Calculated properties

## Ga$_3$IrLa (space group Fmm2)
OFR2 results
average volume per atom: 19.4 Å3/atom

## AgCuHgSiS4 (space group I-4)
PET-OMat-S (machine-learned potential) results
average volume per atom: 21.2 Å3/atom

## ordered Cs$_{0.75}$K$_{0.25}$H (space group Cmmm)
PET-OMat-S (machine-learned potential) results
average volume per atom: 30.8 Å3/atom

## CdBr3 (space group C2)
r2SCAN meta-GGA results
remark: doubtful: it relaxed to a cell whose proportions differ from the given one's by over 8%
average volume per atom: 35.6 Å3/atom

## zircon-type LuPO$_4$, at a pressure of 16 GPa
DFT (PBEsol) results
average volume per atom: 10.5 Å3/atom
observed: LuPO4 (I41/amd) at ambient pressure: volume = 11.40 Å³/atom (diffraction)

## RhPd (space group I41/amd)
HSE06 hybrid DFT results
average volume per atom: 14.1 Å3/atom

## Cd$_2$BeS$_2$Se (space group Imm2)
PET-MAD-S 1.6 (machine-learned potential) results
average volume per atom: 22.2 Å3/atom

## Ni$_4$Pt (space group I4/m)
DFT (PBEsol) results
average volume per atom: 11.4 Å3/atom

## Sc$_3$Sb$_2$S (space group Immm)
HSE06 hybrid DFT results
average volume per atom: 22.6 Å3/atom

## InSiCN (space group P3m1)
DFT (PBEsol) results
average volume per atom: 12.5 Å3/atom

## PbCd3S4 (space group Cm), +3% biaxial strain in the (100) plane
DFT (PBEsol) results
average volume per atom: 26.1 Å3/atom

## SnAg$_2$STe$_2$ (space group P3m1)
rev-vdW-DF2 results
average volume per atom: 25.1 Å3/atom

## In$_2$TaTi$_3$ (space group P4/mmm), at a pressure of 2.5 GPa
r2SCAN meta-GGA results
average volume per atom: 18.1 Å3/atom

## In$_5$N$_2$PSbAs (space group Cm)
MACE-MPA-0 (machine-learned potential) results
average volume per atom: 23.5 Å3/atom

## V$_4$NbZr (space group F$\bar{4}$3m)
rev-vdW-DF2 results
average volume per atom: 15.6 Å3/atom

## NiSi$_2$ (space group Fm$\bar{3}$m)
vdW-DF-cx results
average volume per atom: 13.4 Å3/atom
observed: volume = 13.17 Å³/atom (diffraction)

## HgZn$_6$S$_6$Se (space group R3m)
HSE06 hybrid DFT results
average volume per atom: 21.2 Å3/atom

## Ge$_4$C (space group R3m), (0001)-plane biaxial strain: +3%
GFN1-xTB (tight binding) results
average volume per atom: 20.6 Å3/atom

## TaZrC2 (space group Pmmn)
r2SCAN meta-GGA results
average volume per atom: 12.0 Å3/atom

## AuCoSr$_2$P$_2$ (space group P$\bar{6}$m2)
PET-OMat-S (machine-learned potential) results
average volume per atom: 22.1 Å3/atom

## Pb$_2$Hg$_2$MgS$_5$ (space group Imm2)
r2SCAN+SOC results
average volume per atom: 28.5 Å3/atom

## CdSe (space group P6$_2$22)
HSE06 hybrid DFT results
average volume per atom: 25.7 Å3/atom
observed: CdSe (P63mc): volume = 28.05 Å³/atom (diffraction)

## Hg$_3$Cd$_2$SSe$_4$ (space group R3m)
r2SCAN meta-GGA results
average volume per atom: 28.5 Å3/atom

## CaPd2SiAs (space group Fmm2)
HISS results
average volume per atom: 17.8 Å3/atom

## PbMg$_3$Se$_4$ (space group I$\bar{4}$2m)
r2SCAN+D3(BJ) results
average volume per atom: 28.8 Å3/atom

## Co$_2$RuNb (space group P4/mmm)
BEEF-vdW results
average volume per atom: 13.1 Å3/atom

## B3AlN3As (space group Pm)
MACE-MPA-0 (machine-learned potential) results
remark: doubtful: it relaxed to a cell whose proportions differ from the given one's by over 8%
average volume per atom: 10.7 Å3/atom

## OsCs$_2$O$_2$F$_4$ (space group C2/m), [001] axis strained uniaxially by +2.4%
r2SCAN meta-GGA results
average volume per atom: 19.1 Å3/atom

## AgTi$_2$ (space group I4/mmm), [100] axis strained uniaxially by -1%
EAM (force field) results
average volume per atom: 17.8 Å3/atom

## Pt$_3$Se$_4$Te$_2$ (space group P3m1), [11$\bar{2}$0] axis strained uniaxially by -0.8%
HSE06+D3(BJ) results
average volume per atom: 20.2 Å3/atom

## In$_6$Ir (space group P4/mmm), (001)-plane biaxial strain: -2%
r2SCAN meta-GGA results
average volume per atom: 23.7 Å3/atom

## ZnCoHf (space group Cmcm)
SevenNet-l3i5 (machine-learned potential) results
average volume per atom: 15.1 Å3/atom